Simulation summary

BiCdO2Cl (space group P21/m, #11); r2SCAN+D4; volume per atom: 19 A^3/atom [measured: volume 18.65 Å³/atom (293 K, diffraction)]
InGeTe2 (space group R-3m, #166); r2SCAN+rVV10; volume per atom: 28 A^3/atom